Within HSE12s, CaCo₂O₆ in P3̄1m (+2.25% strain applied along the [112̄0] axis) is found to have a volume per atom of 12 Å^3/atom.

Ba₂GaSbO₆ in Fm3̄m was studied in PET-OMAD-S (machine-learned potential), where its volume per atom equals 13 Å^3/atom.

Within DFT (PBEsol), Au₃AsTe₄ in I4̄2m is found to have a volume per atom of 30 Å^3/atom.

zinc blende BP in F4̄3m was studied in r²SCAN+D3(BJ)-ATM, where its volume per atom equals 12 Å^3/atom. In experiments on it, the volume is 11.77 Å³/atom (diffraction).

HfTiTa₆Si₄ in Amm2 was studied in mBEEF, where its volume per atom equals 16 Å^3/atom.

SnGeSeTe in R3m (0.5 GPa) was studied in r²SCAN+SOC, where its volume per atom equals 28 Å^3/atom.

Within DFT-LDA, Ba₃Ca in Cmmm is found to have a volume per atom of 49 Å^3/atom.

HgInAlTe₄ in I4̄ was studied in PET-MAD-S 1.6 (machine-learned potential), where its volume per atom equals 35 Å^3/atom.

Nb₂GaAl₃ in R3̄m (6 GPa) was studied in r²SCAN+SOC, where its volume per atom equals 15 Å^3/atom.

Within DFT-LDA, NbAg₄ in I4/m is found to have a volume per atom of 16 Å^3/atom.

Within HSE06 hybrid DFT, Sr3In4O9 in R3 is found to have a volume per atom of 15 Å^3/atom.

Within DFT (PBEsol), MgCd₃Pt₄In₄ in P4̄3m is found to have a volume per atom of 21 Å^3/atom.

Within r2SCAN meta-GGA, MgAlGaO₄ in Imma is found to have a volume per atom of 10 Å^3/atom.

Sr₂MnO₃ in Immm was studied in DFT (PBEsol), where its volume per atom equals 14 Å^3/atom.

Within r2SCAN meta-GGA, BaSr4Te5 in C2/m is found to have a volume per atom of 39 Å^3/atom.

Within rVV10, O in Cmcm is found to have a volume per atom of 12 Å^3/atom.

Within r2SCAN meta-GGA, Au3Cu in I4/mmm (+1.2% biaxial strain in the (100) plane) is found to have a volume per atom of 16 Å^3/atom. Measurements on unstrained Au3Cu (Pm-3m) find a volume of 17.07 Å³/atom (diffraction).

Within r2SCAN meta-GGA, IrSbTe in Pca2₁ is found to have a volume per atom of 22 Å^3/atom.

Within PET-MAD-S 1.6 (machine-learned potential), Pb₄MgS₅ in R3̄m (0.5 GPa) is found to have a volume per atom of 25 Å^3/atom.

Within PBEsol0, Ga5N3As2 in R3m (-1% biaxial strain in the (10-10) plane) is found to have a volume per atom of 15 Å^3/atom.

Within HSE06 hybrid DFT, ZrAuGa in P6̄m2 is found to have a volume per atom of 18 Å^3/atom.

Within r²SCAN+D3(BJ)-ATM, CaGa₂S₄ in Cccm is found to have a volume per atom of 22 Å^3/atom. In experiments on CaGa2S4 (P21/c), the volume is 22.55 Å³/atom (270 K, diffraction).

Sn₃S₂Se₄ in P3̄m1 (+1.5% biaxial strain parallel to (0001)) was studied in r²SCAN+rVV10, where its volume per atom equals 26 Å^3/atom.

AlB₄N₅ in R3m (-0.5% biaxial strain parallel to (0001)) was studied in PET-OMat-S+D3(BJ) (machine-learned potential), where its volume per atom equals 7 Å^3/atom.